Ca₂SCl₂ (space group P-3m1) by PET-OMAD-S+D3(BJ) (machine-learned potential) -> wavenumber of the lowest-lying optical phonon at the Brillouin zone centre (negative if imaginary) 98.43 cm-1, average κL at 300 K 5.264 W/m-K, basal-plane (⊥ c) lattice thermal conductivity at T = 300 K 6.983 W/m-K, κL along the c axis at 300 K 1.827 W/m-K, mean phonon thermal conductivity κph at 300 K, excluding phonon-isotope scattering 5.377 W/m-K
AlB2PAs2 (space group Imm2), -2% uniaxial strain along [010] by GGA-PBEsol -> V/N 15.5 Å3/atom
MgH₄O₂Cl₂ (space group C2/m) by OFR2 -> V/N 12.0 Å3/atom; vs experiment: volume = 12.65 Å³/atom (298 K, diffraction)
La₂FeSn (space group R3m) by HSE06 hybrid DFT (remark: not the ground state; doubtful: it relaxed to a cell whose proportions differ from the given one's by over 8%) -> magnetization M 0.51 μB/atom
Ti₂Co (space group I4/mcm) by HSE06 hybrid DFT -> D(E) averaged from about 0.2 eV below to about 0.2 eV above EF 0.732 states/eV per atom
TaMoN₂ (space group Cmc2₁) by GGA-PBEsol -> V/N 10.3 Å3/atom
TaSi₂ (space group P4/nmm) by GGA-PBEsol -> V/N 15.2 Å3/atom; vs experiment: TaSi2 (P6422): volume = 14.47 Å³/atom (diffraction)
NbAl₃ (space group P4/mmm) by DFT-LDA -> D(E) averaged from about 0.2 eV below to about 0.2 eV above EF 0.439 states/eV per atom, Fermi-surface average of vF 5.756 10⁵ m/s
Ba₂CaB₂S₆ (space group C2/m) by DFT-LDA (remark: doubtful: it includes the strain energy of another functional's geometry) -> formation energy -1.49 eV/atom
LaCu₂BiO₂Se₂ (space group P4mm) by HSE06 hybrid DFT -> formation energy -1.44 eV/atom
Na2TiSe3 (space group Imm2), on the lattice of Ag2TiSe3 by optB88-vdW -> calculated minimum vertical band gap 1.763 eV
Cs2SrI3Cl (space group Immm) by PET-MAD-S 1.6 (machine-learned potential) -> formation energy -2.15 eV/atom